Pd6PbSb (P4/mmm) | N12 | mean density of states in a window of roughly ±0.2 eV centred on EF 0.475 states/eV per atom
Au3Nb4 (P6/mmm) | r2SCAN | V/N 18 Å^3/atom
MgHf2C (R3m) | SevenNet-0 (machine-learned potential) | formation enthalpy -0.6 eV/atom
YCuGeS3 (P21/m) | PBEsol | CBM effective mass 0.80 m_0
Ge5SnS5Se (P3m1) | MACE-MPA-0 (machine-learned potential) (remark: without LO-TO splitting) | highest optical phonon frequency at Γ 264 cm-1
Mg5VO6 (C2/m) | r2SCAN | bulk modulus 175 GPa
Ga2Ni4CdMg (Cmmm) | r2SCAN+rVV10 | formation enthalpy -0.2 eV/atom
SrLi2GeS3Se (Cm) | HSE06 | calculated band gap Eg 3.0 eV
anorpiment (arsenic trisulfide), pressurized to 1 GPa | HSE06+D3(BJ) | calculated band gap Eg 2.5 eV [experiment: As2S3 (amorphous) at ambient pressure: optical gap 2.28 eV (300 K, photon energy where absorption coefficient is 100 cm-1, optical absorption)]
Cd2Sn2S3Se (P4/mmm) | PBEsol | V/N 22 Å^3/atom
Np2Rh2Al (P4/mbm) | PBEsol | formation enthalpy -0.1 eV/atom
W2S3 (P21/m), under biaxial strain of +1% in the (001) plane, other dimensions fixed | r2SCAN | mean density of states in a window of roughly ±0.2 eV centred on EF 0.289 states/eV per atom | E_strained − E_unstrained 2.638 meV atom⁻¹ | mean in-plane stress σ∥ (positive = tensile) 2.685 GPa
Ti3Ru (Pm-3n) | PET-MAD-S 1.6 (machine-learned potential) (remark: doubtful: the cell is unstable against strain in DFT) | Hill shear modulus 6.62 GPa | Young's modulus (Voigt–Reuss–Hill average) 19.55 GPa | C11 168.1 GPa | C12 126.6 GPa | C44 2.29 GPa | ν (Hill average) 0.477
MAX-phase InZr2N | r2SCAN+rVV10 | mean density of states in a window of roughly ±0.2 eV centred on EF 0.401 states/eV per atom
C6Al2Cl10N2S4 (P-1), +2% uniaxial strain along [001] | HSE06+D3 | V/N 23 Å^3/atom [experiment: unstrained C6Al2Cl10N2S4 (P-1): volume 22.63 Å³/atom (293 K, diffraction)]
SnZn3Ag12 (P4/mmm) | OFR2 (remark: doubtful: it includes the strain energy of another functional's geometry) | formation enthalpy 0.0 eV/atom
Pt2Co3Fe3 (Pmm2) | r2SCAN | mean density of states in a window of roughly ±0.2 eV centred on EF 0.788 states/eV per atom | spin polarisation near the Fermi level -68.74 % | maximum atom-resolved spin moment 2.939 Bohr magnetons
MgYNi4 (F-43m) | PET-OMat-S (machine-learned potential) | V/N 14 Å^3/atom
Pb4HgS5 (R-3m) | PBEsol | hole effective mass mh* harmonically averaged over directions 0.346 m_0
V2Pb3SrO8 (Amm2) | PBEsol | magnetic moment per atom 0.1 μB/atom
C2Cl6Br5SeTa (Cmc21) | r2SCAN+D3(BJ) (remark: doubtful) | CBM effective mass 2.26 m_0
SrGe2P2 (R-3m), [0001] axis strained uniaxially by -1.5% | LDA | mean density of states in a window of roughly ±0.2 eV centred on EF 0.065 states/eV per atom
SnTiSe2Te2 (P2/m) | PBEsol+DMFT | max. long-lived d moment (PM state) 0.103 Bohr magnetons | largest instantaneous d-electron local moment 1.488 Bohr magnetons | mass enhancement m*/m 1.050
calcium pyroantimonate (P21) | r2SCAN | V/N 13 Å^3/atom [experiment: Ca2Sb2O7 (Fd-3m): volume 12.27 Å³/atom (diffraction)]